{"formula": "GaIn2Sb3", "sg": "P3m1", "xc": "PET-OMat-S (machine-learned potential)", "volume [Å3/atom]": 34.4}
{"formula": "CoNiAgCuSn4", "sg": "P2/m", "case": "1 + 1 superlattice", "xc": "PBEsol", "volume [Å3/atom]": 18.3}
{"formula": "MoTaSe2S2", "sg": "P3m1", "case": "4 + 4 superlattice", "xc": "PBE+D3(BJ)", "volume [Å3/atom]": 19.2}
{"formula": "cubic TiBaO3", "sg": "Pm-3m", "xc": "PBEsol", "volume [Å3/atom]": 12.5, "observed": "volume = 13.61 Å³/atom (diffraction)"}
{"formula": "CuSrBaO2Br", "sg": "R-3m", "case": "(2,2) superlattice", "xc": "LDA", "volume [Å3/atom]": 22.7}
{"formula": "MgZnCd2Te4", "sg": "P-4m2", "case": "1 + 1 superlattice", "xc": "PBEsol", "volume [Å3/atom]": 32.4}
{"formula": "NiMnSeTe", "sg": "P3m1", "xc": "PBE", "volume [Å3/atom]": 18.8}
{"formula": "PdIr", "sg": "P4/mmm", "case": "(1,1) superlattice", "xc": "r²SCAN", "volume [Å3/atom]": 14.5}
{"formula": "Zn4TeSeS2", "sg": "P-4m2", "case": "(3,3) superlattice", "xc": "PBE", "volume [Å3/atom]": 23.2}
{"formula": "Si", "xc": "GFN1-xTB (tight binding)", "volume [Å3/atom]": 22.0, "observed": "volume = 20.02 Å³/atom (298 K, diffraction)"}
{"formula": "In3PAs2", "sg": "Imm2", "xc": "PBEsol", "volume [Å3/atom]": 27.3}
{"formula": "CuCoAs4", "sg": "P-1", "xc": "MACE-MPA-0 (machine-learned potential)", "volume [Å3/atom]": 17.8}